Simulation summary

When Ga2InN3 (#44) is calculated with HSE06, the calculated energy band gap is 1.90 eV.
We ran PBEsol on Fe2CuIO6 (#146) and found that its calculated energy band gap is 0.34 eV.
When SnPd2Ag (#99) is calculated with HSE06, the minimum optical phonon frequency ω_min at the Γ point (imaginary modes negative) is 76.61 cm^-1.
When Pt2HfMgSr (#119) is calculated with HSE06, the bulk modulus B0 is 87 GPa.
When CdK2Br2Cl2 (#12) (-2.25% (001) biaxial strain, out-of-plane dimension fixed) is calculated with LDA (remark: without LO-TO splitting), the top zone-centre optical mode is 250 cm^-1.
We ran PET-MAD-S 1.6 (machine-learned potential) on BaCd2C3N6 (C2/m) and found that its ΔEf is -0.36 eV per atom.
When RhAg2Zn4 (I4/mmm) is calculated with HSE06, the DOS within ~0.2 eV of EF is 0.241 states/eV per atom.
We ran r2SCAN on BiLu2SbO6 (#146) and found that its mean electronic dielectric constant ε∞ is 4.025, its isotropically averaged refractive index n(λ → ∞) is 2.006 and its birefringence Δn (ne − no) is -0.053.
When W5HfTa2 (#25) is calculated with MS-B86bl, the average volume per atom is 17.0 Å³ per atom.
When TiAg2BeSe4 (#82) (at a pressure of 2 GPa) is calculated with r2SCAN, the a-axis length is 5.801 Å, the length of lattice vector c is 10.75 Å, the mass per unit volume is 5.403 g/cc, the average distance from each atom to its closest neighbor is 2.338 Å, the shortest center-to-vertex distance in the Se coordination polyhedron is 2.212 Å and the maximum first-shell bond length around selenium is 2.636 Å.
We ran PBEsol on HfSr2S4 (#55) (remark: without LO-TO splitting) and found that its top zone-centre optical mode is 330 cm^-1.
We ran MN12-L on LaCd2Ca (#225) and found that its DOS within ~0.2 eV of EF is 0.714 states/eV per atom and its average Fermi velocity is 4.676 10⁵ m/s.
When Sn2Hg3Se2Te3 (#160) is calculated with PBEsol, the mass per unit volume is 8.575 g/cc, the average distance from each atom to its closest neighbor is 2.938 Å, the a-axis length is 4.244 Å, the length of lattice vector c is 51.40 Å and the ⟨d⟩ from the Hg site to its 6 NNs is 2.962 Å.
We ran HSE06 on ordered Na1.5Li0.5Se (#115) and found that its calculated Eg^dir is 3.252 eV.
We ran r2SCAN+rVV10 on 15R-silicon carbide (under uniaxial strain of -1.6% in the [11-20] direction) and found that its calculated Eg^dir is 3.580 eV. As measured, unstrained SiC (3C, F-43m) has a smallest direct gap of 6.0 eV (298 K).
We ran PBEsol on CuRu4Ti3 (#166) and found that its DOS within ~0.2 eV of EF is 0.694 states/eV per atom, its Hill-averaged shear modulus GH is 95.43 GPa, its Young's modulus E in the Hill approximation is 251.8 GPa, its elastic stiffness constant C11 is 366.1 GPa, its elastic stiffness constant C12 is 180.3 GPa and its elastic stiffness constant C13 is 153.7 GPa.
We ran r2SCAN on Mo3Nb2Al (#65) and found that its DOS within ~0.2 eV of EF is 0.739 states/eV per atom.
When Ru2MoNb3 (#65) is calculated with BEEF-vdW, the ΔEf is -0.25 eV per atom.
We ran PET-MAD-S 1.6+D3(BJ) (machine-learned potential) on Ir4SeS3F4 (R3m) and found that its ΔEf is -0.90 eV per atom.
We ran LDA on TaGa (Cmmm) (remark: doubtful) and found that its DOS within ~0.2 eV of EF is 0.358 states/eV per atom.
When Co2NbSi3 (P-4m2) is calculated with PBEsol, the elastic stiffness constant C33 is 313.1 GPa, the elastic stiffness constant C44 is 78.65 GPa, the VRH Poisson's ratio is 0.316, the longitudinal sound velocity vl (polycrystalline) is 7.108 km s⁻¹, the transverse acoustic velocity vT in polycrystalline form is 3.690 km s⁻¹ and the ΘD (elastic) is 513.5 K.
We ran GFN1-xTB (tight binding) on rock-salt PbSe (Fm-3m) (-2.4% biaxial strain in the (110) plane) (remark: without LO-TO splitting) and found that its top zone-centre optical mode is 46 cm^-1. Experiment gives unstrained PbSe (Fm-3m) a zone-centre TO phonon of 44 cm⁻¹ (300 K).
When Cu2PdY3 (#123) is calculated with r2SCAN+D3(BJ)+SOC, the DOS within ~0.2 eV of EF is 0.707 states/eV per atom.
When In2CO (#115) is calculated with PBEsol, the DOS within ~0.2 eV of EF is 0.100 states/eV per atom, the Hill-averaged shear modulus GH is 45.71 GPa, the Young's modulus E in the Hill approximation is 120.4 GPa, the elastic stiffness constant C11 is 208.7 GPa, the elastic stiffness constant C12 is 74.33 GPa and the elastic stiffness constant C13 is 92.68 GPa.
We ran PBEsol on Cu5Ru (#155) and found that its average volume per atom is 11.8 Å³ per atom.
When MnCrNb2 (#225) is calculated with HSE06, the average Fermi velocity is 4.848 10⁵ m/s.
When KInSe2 (P-3m1) (on the lattice of KScSe2) is calculated with r2SCAN, the calculated energy band gap is 1.76 eV. Experiment gives KInSe2 (C2/c) an optical gap of 2.71 eV (at an unstated temperature, from a Tauc plot of absorption, on a film).
We ran PBEsol on MgLaPt2Al2 (P-3m1) (remark: without LO-TO splitting) and found that its top zone-centre optical mode is 337 cm^-1.
When Cr2NbC2 (#166) (under uniaxial strain of +0.75% in the [1-100] direction) is calculated with HISS (remark: doubtful: the cell isn't fully relaxed), the DOS within ~0.2 eV of EF is 0.559 states/eV per atom, the E_strain is 1.071 meV atom⁻¹ and the tension-positive uniaxial stress is 2.637 GPa.
When NiNbGe (#216) (at the lattice parameters of NbNiSn) is calculated with TM, the calculated energy band gap is 0.00 eV.
We ran PET-MAD-S 1.6 (machine-learned potential) on Al3MgSr (#119) and found that its elastic stiffness constant C44 is 41.54 GPa, its VRH Poisson's ratio is 0.205, its longitudinal sound velocity vl (polycrystalline) is 5.795 km s⁻¹, its transverse acoustic velocity vT in polycrystalline form is 3.530 km s⁻¹ and its ΘD (elastic) is 404.8 K.
When PbGe (#8) is calculated with HSE06, the average volume per atom is 29.7 Å³ per atom.